At the PBEsol level, Al<sub>4</sub>PAs<sub>2</sub>Sb (Pmm2, #25) (ε_[100] = +1.6%, uniaxial) (remark: doubtful) shows a static k value of 12.2.
According to LDA, La<sub>2</sub>ScAlO<sub>6</sub> (R-3, #148) has a static k value of 31.0.
According to PBEsol, CsHClF (Ima2, #46) has a static k value of 6.6.
At the PBEsol level, chalcopyrite-type ZnGeP<sub>2</sub> (remark: doubtful) shows a static k value of 13.8. As measured, ZnGeP2 (I-42d) has a static permittivity of 11.48 (chalcopyrite).
At the PBEsol level, LiInS2 (P3m1) (remark: doubtful) shows a static k value of 10.4.
According to r²SCAN, Zn<sub>2</sub>SSe (P-4m2, #115) has a static k value of 9.0.
According to PBEsol, TiPtGe (F-43m, #216) (fixed HfPtGe cell) has a static k value of 27.6.
According to PBE, rocksalt NaBr (Fm-3m, #225) ((001) biaxial strain, ε<sub>∥</sub> = +2.4%, ε<sub>⊥</sub> = 0) has a static k value of 8.2. Experiment gives unstrained NaBr (NaCl type, Fm-3m) a static permittivity of 6.1.
According to r²SCAN, InGa3AlP5 (R3m) has a static k value of 11.3.
At the PBEsol level, ThO<sub>2</sub> (Pnma, #62) shows a static k value of 35.7. Experimentally, ThO2 (Fm-3m) has a static permittivity of 20.4 (295 K, infrared ellipsometry).
At the PBEsol level, Al<sub>3</sub>As<sub>2</sub>Sb (Imm2, #44) (remark: doubtful) shows a static k value of 12.4.
At the PBE+D3(BJ) level, LiOH (P4/nmm, #129) (ε_[110] = -1.6%, uniaxial) shows a static k value of 7.2.
At the PBEsol level, β-cristobalite-type GeO2 (I-42d) shows a static k value of 5.2. Measurements on GeO2 (phase not stated) find a static permittivity of 7.44 (in the basal plane, 298 K, infrared).
At the PBE level, SrMgH<sub>4</sub> (Cmc2<sub>1</sub>, #36) shows a static k value of 13.2.
At the PBEsol level, zincblende GaP shows a static k value of 12.7. In the lab, it shows a static permittivity of 10.86 (zincblende, 75.7 K, low-frequency capacitance).
At the PBE level, GeSiO4 (P-421m) (on the lattice of SnSiO4) (remark: doubtful) shows a static k value of 68.5.
According to PBEsol, wurtzite AlN (P63mc) (+1% uniaxial strain along [11-20]) has a static k value of 8.7. In the lab, unstrained AlN (wurtzite, P63mc) shows a static permittivity of 9.14 (quoted from earlier experiment).
According to PBE, CuPt-ordered GaAlAs<sub>2</sub> (remark: doubtful) has a static k value of 14.5.
According to PBEsol, Al6WO12 (R-3) has a static k value of 19.9.
According to PBEsol, ZrO<sub>2</sub> (P4<sub>2</sub>/nmc, #137) (uniaxially strained by +2% along [100], zero transverse strain) has a static k value of 123.2. When unstrained ZrO2 (tetragonal, P42/nmc) is measured, the static permittivity is 26 (ceramic, 298 K, at 100 kHz).
At the PBEsol level, Rb2PtCl6 (Fm-3m) (fixed K2PtCl6 cell) shows a static k value of 6.0.
At the PBEsol level, Mg<sub>2</sub>ZnO<sub>3</sub> (Immm, #71) (+4.5% biaxial strain parallel to (001)) shows a static k value of 20.7.
At the PBE level, BN (F-43m, #216) ((111) biaxial strain, ε<sub>∥</sub> = +3%, ε<sub>⊥</sub> = 0) shows a static k value of 7.3. In experiments on unstrained BN (F-43m), the static permittivity is 7.1 (300 K, infrared reflectivity).
At the PBE level, HfGeO<sub>4</sub> (Cmmm, #65) (fixed TiGeO<sub>4</sub> cell) shows a static k value of 17.1.